Simulation summary

GGA-PBEsol gives Ta2Ge in P-3m1, no. 164 a ρλ perpendicular to the c-axis of 16.46 10⁻¹⁶ Ω m² and a c-axis resistivity scaling figure of merit (ρ_0λ) of 18.75 10⁻¹⁶ Ω m². GGA-PBEsol predicts that a free-standing 2D crystal of molybdenum(IV) selenide has an average in-plane Young's modulus of the sheet of 113.5 N/m. GGA-PBEsol predicts that a free-standing 2D crystal of bismuth tellurium chloride has an E_vac − E_VBM of 5.91 eV. GGA-PBE predicts that Ruddlesden-Popper barium orthoplumbate (+5.4% shear, axes [001] and [110]) has an average nearest-neighbor distance ⟨d_NN⟩ of 2.290 Å. GGA-PBEsol predicts that BaSrZrSnO6 in P4/mmm, no. 123 has a volume of 14.1 Å³/atom. GGA-PBE predicts that Pr3FeGeSi in Pnma, no. 62 has a volume of 25.0 Å³/atom. GGA-PBE gives Sn4SiGeP8 in Pm a formation enthalpy of 0.19 eV atom⁻¹. MACE-MPA-0 (machine-learned potential) predicts that RbCuTiN2 in P-4m2, no. 115 has a C11 of 139.7 GPa, a C12 of 68.27 GPa, a C13 of 24.45 GPa, a C33 of 92.18 GPa and a C44 of -12.11 GPa. GGA-PBEsol predicts that Ag2CuO3 in C2/c, no. 15 ([100] axis strained uniaxially by +1.5%) has a lattice parameter along the a axis of 11.68 Å, a cell parameter along the b axis of 4.511 Å, a c-axis length of 6.674 Å, a mass density of 6.970 g cm⁻³, an average nearest-neighbor distance ⟨d_NN⟩ of 1.977 Å and a minimum first-shell distance around Cu of 1.900 Å. PET-OMAD-S (machine-learned potential) gives Na5AgTe3 in P-62m, no. 189 a formation enthalpy of -0.63 eV atom⁻¹. rev-vdW-DF2 gives ScInN2 in R-3m, no. 166 a computed bandgap energy of 1.89 eV. GGA-PBE gives LiFeP2O7 in P21 (-1% uniaxial strain along [001]) (remark: not the ground state) a volume of 12.3 Å³/atom. In the lab, unstrained LiFeP2O7 (P21) shows a volume of 11.51 Å³/atom (diffraction). GGA-PBE gives CuTi4AlSe8 in F-43m a mass density of 5.018 g cm⁻³, an average nearest-neighbor distance ⟨d_NN⟩ of 2.427 Å, a lattice parameter along the a axis of 10.65 Å and a mean distance between the titanium site and the 6 closest atoms of 2.627 Å. GGA-PBE gives SrPbZrTiO6 in Pmm2, no. 25 ([001] axis strained uniaxially by -1.5%) a maximum first-shell bond length around zirconium of 2.211 Å and a mean lateral strain ε_lat of 0.348 %. r²SCAN predicts that TiNbSi4 in Pmma (-4.5% biaxial strain in the (001) plane) has a lattice parameter along the a axis of 3.413 Å, a cell parameter along the b axis of 3.373 Å, a c-axis length of 14.38 Å, a mass density of 5.079 g cm⁻³, an average nearest-neighbor distance ⟨d_NN⟩ of 2.420 Å and a minimum first-shell distance around Si of 2.327 Å. LDA predicts that SnZrS2 in R-3m, no. 166 (2 GPa) has a volume of 20.5 Å³/atom. PET-OMat-S+D3(BJ) (machine-learned potential) gives Sb2Se3 in C2/m (at 2 GPa) a volume of 25.0 Å³/atom. When Sb2Se3 (Pnma) at ambient pressure is measured, the volume is 26.92 Å³/atom (diffraction). vdW-DF-cx gives MoRu in P-6m2 (at 7.5 GPa) a density of states within about 0.2 eV of the Fermi energy of 0.873 states/eV per atom and a mean Fermi velocity ⟨v_F⟩ of 5.247 10⁵ m/s. GGA-PBE gives RuAg2 in Fm-3m, no. 225 (at the lattice parameters of RuCu2) an average nearest-neighbor distance ⟨d_NN⟩ of 2.488 Å and a mean distance between the silver site and the 4 closest atoms of 2.488 Å. GGA-PBEsol gives Cd2Al3GaS8 in C2, no. 5 a conduction-band effective mass of 0.25 m0. GGA-PBE gives GaAl2N3 in Cm a hole eff. mass (directional harmonic avg.) of 0.628 m0. MACE-MPA-0 (machine-learned potential) gives Nd2HgSnO6 in P4/mmm, no. 123 (remark: without LO-TO splitting) a highest phonon wavenumber at q = 0 (without LO–TO splitting) of 739 1/cm. GGA-PBE predicts that KCaCO3F in P-6m2, no. 187 (remark: without LO-TO splitting) has a highest phonon wavenumber at q = 0 (without LO–TO splitting) of 1430 1/cm. r²SCAN gives VTaO4 in Cmc21, no. 36 a conduction-band effective mass of 1.52 m0. LDA predicts that HgZnSTe in R3m, no. 160 has a volume of 24.9 Å³/atom. rSCAN gives B2NP in R3m, no. 160 a hole eff. mass (directional harmonic avg.) of 0.288 m0. GGA-PBEsol gives GeZr2SnO8 in Amm2, no. 38 a mass density of 6.299 g cm⁻³, an average nearest-neighbor distance ⟨d_NN⟩ of 1.970 Å, a lattice parameter along the a axis of 3.576 Å, a cell parameter along the b axis of 6.887 Å, a c-axis length of 10.74 Å and a mean distance between the germanium site and the 4 closest atoms of 1.903 Å. r²SCAN gives MgScYO4 in Aem2 (at 3 GPa) a conduction-band effective mass of 1.15 m0. AM05 gives CrCoAs in P-62m, no. 189 (remark: not the ground state) a density of states within about 0.2 eV of the Fermi energy of 1.084 states/eV per atom, a spin polarization near the Fermi level of 19.38 % and a largest local magnetic moment (spin contribution) of 2.499 μ_B. GGA-PBE predicts that a free-standing 2D crystal of moly disulfide has a lattice parameter along the a axis of 3.183 Å, an average nearest-neighbor distance ⟨d_NN⟩ of 2.413 Å and a vertical distance between the top and bottom atoms of 3.127 Å. GGA-PBEsol gives VTiTaC3 in I4mm, no. 107 (-1.6% biaxial strain parallel to (001)) a lattice parameter along the a axis of 3.000 Å, a c-axis length of 12.94 Å, a mass density of 9.006 g cm⁻³, an average nearest-neighbor distance ⟨d_NN⟩ of 2.084 Å, a minimum first-shell distance around Ti of 2.081 Å and a maximum first-shell bond length around titanium of 2.233 Å. r²SCAN gives LiBiI4 in Imma a volume of 39.2 Å³/atom.